1. diamond-cubic Ge: r2SCAN+D3 longitudinal speed of sound 5.27 km/s, transverse speed of sound 3.24 km/s, Debye temperature 375 K; vs experimental value: longitudinal speed of sound 5.18 km/s (293 K), transverse speed of sound 3.26 km/s, Debye temperature 362 K
2. HfB2O5 in P21/c: PET-OMat, Reuss's bound at 300 K, on a structure that the potential relaxed and DFT didn't bulk modulus 207 GPa; vs experimental value: bulk modulus 223 GPa (single crystal, synchrotron single-crystal X-ray diffraction in a diamond anvil cell)
3. rhombohedral Na2MgC2O6 in R-3: AM05 lattice constant a 4.970 Å, lattice constant c 16.509 Å; vs experimental value: a = 4.946, c = 16.422 Å (diffraction)
4. chalcopyrite InLiTe2: BLYP volume 36.2 Å³/atom
5. LiBaB9O15 in R-3c: vdW-DF-cx volume 11.6 Å³/atom; vs experimental value: volume 11.43 Å³/atom (diffraction)
6. ZnCo2O4 in Fd-3m: GGA-PBE formation energy -1.20 eV/atom
7. karelianite (V2O3): vdW-DF2 volume 10.5 Å³/atom; vs experimental value: volume 9.88 Å³/atom (diffraction)
8. cubic YB6 in Pm-3m: r2SCAN+D3 elastic constant C33 492 GPa, elastic constant C44 39.8 GPa, elastic constant C66 39.8 GPa
9. UO2 in Fm-3m: r²SCAN cohesive energy 7.39 eV per atom; vs experimental value: cohesive energy 7.3 eV per atom (heat of atomization of crystalline solid)
10. ScNi2 in Fd-3m: optB86b-vdW lattice constant a 6.854 Å; vs experimental value: a = 6.926 Å (C15 Cu2Mg type)
11. rhombohedral Fe2LuO4 in R-3m: HSE spin moment of Fe 3.69 μB
12. orthorhombic K3SbS4: vdW-DF2 formation energy -1.04 eV/atom
13. CeCoIn5 in P4/mmm: HSE volume 23.9 Å³/atom; vs experimental value: volume 22.80 Å³/atom (diffraction)
14. hexagonal P4O10: BLYP calculated band gap 5.55 eV; vs experimental value: P4O10 (amorphous): optical gap 8.6 eV (UV absorption edge)
15. CeIn3 in Pm-3m: GGA-PBE volume 26.2 Å³/atom; vs experimental value: volume 25.80 Å³/atom (diffraction)
16. orthorhombic alpha-CuSCN: HSEsol volume 16.2 Å³/atom; vs experimental value: volume 16.53 Å³/atom (diffraction)